Simulation summary

Formula	Space group	Functional	V/N [Å3/atom]	measured
2H-ZnSe	-	LDA	21.6	volume 22.39 Å³/atom (diffraction)
LuZrZnCd	I4/mmm	PBEsol	20.6	-